Simulation summary

1. Ta₂MnZn₂O₈ in C2/c, monoclinic: r2SCAN density 7.52 g/cm³, energy above competing phases 8 meV/atom, cohesive energy 5.95 eV/atom
2. Li2BeCl4 in Pnma: r2SCAN formation energy -1.90 eV/atom; vs expt.: Li2BeCl4 (phase not stated): formation enthalpy = -1320 kJ/mol (298 K)
3. beta-CdP₂, substitutional copper on the cadmium site (Cu_Cd): r2SCAN, against HSE06's band edges defect's acceptor level, above the valence-band top 0.15 eV, defect's deepest level, from the nearer band edge 0.15 eV, peak of the defect's emission 1.93 eV, defect's classical barrier to capture 15.29 eV
4. Hf₃C₂N in P-3m1, trigonal: PBEsol bulk modulus 259 GPa
5. Li4P2O7 in P-1, (010) surface: the study of adsorption in HSE06 (starting from r2SCAN's structures) adsorption energy of H2O by HSE06 -0.59 eV, adsorption energy of NH3 by HSE06 -0.58 eV, adsorption energy of H2O less that of NH3 by HSE06 -0.01 eV
6. Bi₄La₂O₉ in P2₁/c, monoclinic: r2SCAN static dielectric constant 30.7
7. Fe5Ni in Cmmm: r2SCAN bulk modulus 187 GPa
8. PtCuBiS₃ in P2₁2₁2₁, orthorhombic: the study of doping limits (r2SCAN+rVV10, against HSE06's band edges) n-type doping limit below the conduction-band bottom -0.15 eV
9. B27 HfB, Ca as a dilute alloying solute: r2SCAN heat of solution of Ca 3.23 eV, heat of solution of Ca at saturation 3.23 eV, change of volume by one atom of Ca 5.6 Å³
10. AgZnGaSe3 in I-42d: r2SCAN+rVV10 formation energy -0.60 eV/atom
11. Sr2Sn in Pnma: r2SCAN+rVV10 density 4.33 g/cm³, energy above competing phases -68 meV/atom, cohesive energy 3.22 eV/atom; vs expt.: density = 4.29 g/cm³ (NiSiTi type, X-ray diffraction)
12. BaCu2GeS4 in P3121: HSE06 calculated band gap 2.37 eV; vs expt.: band gap = 2.49 eV (UV-vis diffuse reflectance)